First-principles data

RS-DDH predicts that Al2ZnSe3Te (P1, no. 1) has a calculated largest Eg near the Fermi energy of 2.931 eV and a calculated ε(lowest unoccupied) − ε(highest occupied) of 2.931 eV.

HSE06 hybrid DFT predicts that Sb substituting for Sn in Si5Ge4Sn (C2) (16.7% Sb) (remark: doubtful: the k-mesh, or the interpolation on it, may be too coarse) has a calculated largest Eg near the Fermi energy of 0.796 eV.

r2SCAN meta-GGA gives AlSc2YN4 (R-3m, no. 166) a calculated largest Eg near the Fermi energy of 0.555 eV and a calculated ε(lowest unoccupied) − ε(highest occupied) of 0.555 eV.

DFT (PBEsol) predicts that Zn2HgBeS4 (R3m, no. 160) has a calculated largest Eg near the Fermi energy of 0.984 eV and a calculated ε(lowest unoccupied) − ε(highest occupied) of 0.984 eV.

r2SCAN50 gives PdKCsH2 (I4mm, no. 107) a calculated largest Eg near the Fermi energy of 3.798 eV and a calculated ε(lowest unoccupied) − ε(highest occupied) of 3.798 eV.

AM05 gives Zn20S4TeSe15 (P1, no. 1) a calculated largest Eg near the Fermi energy of 1.300 eV and a calculated ε(lowest unoccupied) − ε(highest occupied) of 1.300 eV.

DFT (PBEsol) predicts that GaNaCs2F6 (R-3m, no. 166) has a calculated largest Eg near the Fermi energy of 6.240 eV and a calculated ε(lowest unoccupied) − ε(highest occupied) of 6.240 eV.

HLE16 gives Si substituting for O (site 2 of 5) in beta-MgMoO4 (C2/m) (1 in 32) a calculated largest Eg near the Fermi energy of 1.595 eV and a calculated ε(lowest unoccupied) − ε(highest occupied) of 0.541 eV. When undoped MgMoO4 (C2/m) is measured, the band gap is 4.97 eV (single crystal, optical absorption edge).

HSE06 hybrid DFT gives Cd substituting for Cu (Cd_Cu) in SnCuYS3 (Ama2, no. 40) (1 in 6) a calculated largest Eg near the Fermi energy of 2.093 eV and a calculated ε(lowest unoccupied) − ε(highest occupied) of 0.000 eV.

r2SCAN0 gives O substituting for N (site 2 of 3) in α-P3N5 (C2/c) (1 in 20) a calculated largest Eg near the Fermi energy of 3.683 eV, a calculated ε(lowest unoccupied) − ε(highest occupied) of 3.683 eV, a total spin magnetic moment of the cell of 1 μB and a largest on-site spin moment of 0.172 μB. As measured, P3N5 (amorphous) has an optical gap of 5.1 eV (film, approximate value).

HSE06 hybrid DFT predicts that H substituting for O (site 2 of 4) in Na4GeO4 (P-1) (1 in 16) has a calculated largest Eg near the Fermi energy of 4.401 eV and a calculated ε(lowest unoccupied) − ε(highest occupied) of 0.000 eV.

HSE06 hybrid DFT predicts that InAl3As4 (P3m1) has a calculated largest Eg near the Fermi energy of 1.836 eV and a calculated ε(lowest unoccupied) − ε(highest occupied) of 1.836 eV.